Computed values

At the HSE06 level, LaLuO3 (space group Pnma) shows a theoretical least direct gap of 6.36 eV. In experiments on it, the optical gap is 5.6 eV (at an unstated temperature, on a single crystal).
At the HSE06 level, AlBN2 (space group Pna21) shows a theoretical least direct gap of 6.54 eV, a density of 3.46 g/cm³ and an energy above competing phases of 228 meV/atom.
At the HSE06 level, BaCdAsF (space group P4/nmm) shows a theoretical least direct gap of 1.65 eV, a density of 6.05 g/cm³ and an energy above competing phases of -5 meV/atom.
At the HSE06 level, CoAsS (space group Pca21) shows a theoretical least direct gap of 2.12 eV.
At the r2SCAN+rVV10 level, PtPoO4 (space group P2_1/m) shows a theoretical least direct gap of 1.38 eV.
At the HSE06 level, K2NaAlH5 (space group Amm2) shows a theoretical least direct gap of 0.90 eV.
According to HSE06, Rb3Cu3Sb2 (space group R-3m) has a theoretical least direct gap of 1.88 eV, a density of 4.45 g/cm³ and an energy above competing phases of 1 meV/atom.
According to HSE06, CaVHO2 (space group I4/mcm) has a theoretical least direct gap of 2.64 eV and a density of 3.89 g/cm³.